First-principles data

Ca₂N₂S (space group C2/c), uniaxial strain ∥ [010]: +1.6%; LDA; lowest optical phonon frequency at Γ (imaginary shown as negative) 100.7 1/cm
CGe₂Si₄Sn (space group Cm); LDA; lowest optical phonon frequency at Γ (imaginary shown as negative) 53.51 1/cm
Au3VTe4 (space group P-43m), on the lattice of Ag3VTe4; rev-vdW-DF2; lowest optical phonon frequency at Γ (imaginary shown as negative) 37.84 1/cm
CaSn2As (space group P4/mmm); GGA-PBEsol; lowest optical phonon frequency at Γ (imaginary shown as negative) 50.29 1/cm
ordered chalcopyrite P₂SnZn, uniaxial strain ∥ [110]: -3%; r²SCAN; lowest optical phonon frequency at Γ (imaginary shown as negative) 84.71 1/cm; average lattice thermal conductivity at 300 K 39.91 W/(m K); lattice thermal conductivity perpendicular to the c axis at 300 K 38.96 W/(m K); κL,c(300 K) 41.81 W/(m K); directionally averaged lattice thermal conductivity at 300 K without isotope scattering 46.15 W/(m K); vs measured: unstrained P2SnZn (I-42d): thermal conductivity = 4.2 W/(m K) (polycrystal, 300 K, flash thermal diffusivity)
MgScCuZn (space group F-43m); HISS; lowest optical phonon frequency at Γ (imaginary shown as negative) 102.2 1/cm
AsGePZn (space group R3m), pressurized to 2 GPa; LDA; lowest optical phonon frequency at Γ (imaginary shown as negative) 64.41 1/cm
PtRhZr (space group P6₃/mmc); HSE12s; lowest optical phonon frequency at Γ (imaginary shown as negative) 67.31 1/cm
F₆Ra₂Zn (space group P3̄m1); GGA-PBEsol; lowest optical phonon frequency at Γ (imaginary shown as negative) 53.28 1/cm; mean clamped-ion dielectric constant 2.814; static refractive index n(0) averaged over directions 1.677; refractive index difference ne − no -0.010
Co₄FeGe₃ (space group P4/mmm); r²SCAN; lowest optical phonon frequency at Γ (imaginary shown as negative) 60.51 1/cm
MnNi₄Pt (space group Cmmm), uniaxial strain ∥ [100]: -1.5%; GGA-PBEsol; lowest optical phonon frequency at Γ (imaginary shown as negative) 142.1 1/cm
AsMo (space group P6₃/mmc); GGA-PBEsol; lowest optical phonon frequency at Γ (imaginary shown as negative) 102.9 1/cm
NiCu2Sn2 (space group P-6m2), on the lattice of PdCu2Sn2; HSE12s; lowest optical phonon frequency at Γ (imaginary shown as negative) 67.83 1/cm
Li₇O₆Ta (space group R3), biaxial ε∥ = -1.5%, (112̄0) plane; GGA-PBEsol; lowest optical phonon frequency at Γ (imaginary shown as negative) 176.6 1/cm; mean clamped-ion dielectric constant 3.486; static refractive index n(0) averaged over directions 1.867
V₃W₅ (space group P4/mmm); HSE06; lowest optical phonon frequency at Γ (imaginary shown as negative) 51.46 1/cm
ordered Cd₀.₅Zn₀.₅S₀.₂₅Se₀.₇₅ (space group R3m); Stillinger-Weber (force field); lowest optical phonon frequency at Γ (imaginary shown as negative) 53.00 1/cm
TiW2Sb (space group P42/mmc); GGA-PBEsol; lowest optical phonon frequency at Γ (imaginary shown as negative) 92.53 1/cm; phonon-limited basal-plane resistivity at 300 K 25.07 μΩ-cm; phonon-limited resistivity along the c axis at 300 K 42.56 μΩ-cm; electron-phonon coupling parameter 0.492; electron MFP at 300 K 4.623 nm
KCd2InSe4 (space group I-42m), +3% biaxial strain in the (001) plane; r²SCAN; lowest optical phonon frequency at Γ (imaginary shown as negative) 42.15 1/cm
CGeSi₆Sn₄ (space group C2); PET-MAD-S 1.6 (machine-learned potential); lowest optical phonon frequency at Γ (imaginary shown as negative) 80.16 1/cm
ZrTiC2 (space group P-3m1); PET-OMat-S (machine-learned potential); lowest optical phonon frequency at Γ (imaginary shown as negative) 132.5 1/cm
C3IN (space group P21/m), at 6 GPa; r²SCAN+D3(BJ); lowest optical phonon frequency at Γ (imaginary shown as negative) 65.28 1/cm
Au₂HgPbTe₄ (space group I4̄2m); GGA-PBEsol; lowest optical phonon frequency at Γ (imaginary shown as negative) 23.88 1/cm
Cd₃S₄Se₂Sn₃ (space group P3m1); r²SCAN; lowest optical phonon frequency at Γ (imaginary shown as negative) 34.94 1/cm
F₆KRhSr (space group P312), (112̄0)-plane biaxial strain: +1.5%, cell clamped out of plane; r²SCAN; lowest optical phonon frequency at Γ (imaginary shown as negative) -41.94 1/cm; mean clamped-ion dielectric constant 2.254; static refractive index n(0) averaged over directions 1.501
anti-CdI2-type OTi₂, shear strain of +3% between the [112̄0] and [11̄00] directions; GFN1-xTB (tight binding); lowest optical phonon frequency at Γ (imaginary shown as negative) 155.2 1/cm
ordered Sr₀.₅Ca₀.₅O₂ (space group C2); r²SCAN; lowest optical phonon frequency at Γ (imaginary shown as negative) 130.9 1/cm; average lattice thermal conductivity at 300 K 5.933 W/(m K); directionally averaged lattice thermal conductivity at 300 K without isotope scattering 5.955 W/(m K)
K2NiF4-type Ca₂O₄Si; optB86b-vdW; lowest optical phonon frequency at Γ (imaginary shown as negative) 198.4 1/cm
Cd2OSe (space group P3m1), at 1 GPa; GGA-PBEsol; lowest optical phonon frequency at Γ (imaginary shown as negative) 28.85 1/cm
Ir₃Mo₄Pt (space group Cmm2); GGA-PBEsol; lowest optical phonon frequency at Γ (imaginary shown as negative) 109.9 1/cm; electron-phonon coupling parameter 0.361; electron MFP at 300 K 9.140 nm
Cu2HgGeS2Te2 (space group Fmm2), -0.8% biaxial strain in the (010) plane; PET-OMat-S (machine-learned potential); lowest optical phonon frequency at Γ (imaginary shown as negative) 24.79 1/cm
Cu₂NiSn₄ (space group C2/m), +2% [001] uniaxial strain, lateral dimensions fixed; PET-OMat-S (machine-learned potential); lowest optical phonon frequency at Γ (imaginary shown as negative) 58.72 1/cm
ordered Cs₀.₅K₀.₅RbTe (space group P3̄m1); PET-OMAD-S (machine-learned potential); lowest optical phonon frequency at Γ (imaginary shown as negative) 42.24 1/cm